| crystal | symmetry | system | functional | remark | result | measured |
|---|---|---|---|---|---|---|
| Er$_{3}$InO | Pm$\bar{3}$m | - | WC | doubtful: differences from other cells or methods may come from unequal k-meshes, smearings or other settings | electronic DOS in a window of about ±0.2 eV centered on the Fermi energy 9.552 states/eV per atom; spin polarisation in the vicinity of the Fermi level -98.35 % | - |
| rhombohedral graphite (C) | R-3m | - | r²SCAN+rVV10 | - | energy relative to the diamond cubic phase -67.53 meV per atom | - |
| NaTlCdS$_{2}$ | C2/m | - | PET-OMAD-S (machine-learned potential) | without LO-TO splitting | top zone-centre optical mode 248 cm-1 | - |
| SnBr2I2 | C2/c | - | PBEsol+D3(BJ) | - | E$_{f}$ -0.86 eV per atom | - |
| CoRh$_{3}$O$_{8}$ | R$\bar{3}$m | - | r²SCAN+rVV10 | - | atomic volume 10.9 Å³ per atom | - |
| SrNb$_{2}$S$_{6}$ | C2/m | - | r²SCAN | - | static relative permittivity 22.2 | - |
| AgInSe2 | R-3m | - | MACE-MPA-0 (machine-learned potential) | - | atomic volume 23.1 Å³ per atom | AgInSe2 (I-42d): volume = 27.00 Å³/atom (diffraction) |
| Cu$_{2}$Te$_{2}$S | C2/m | under biaxial strain of +1.5% in the (001) plane | r²SCAN | - | lowest zone-center optical phonon frequency (negative if imaginary) 42.66 cm-1 | - |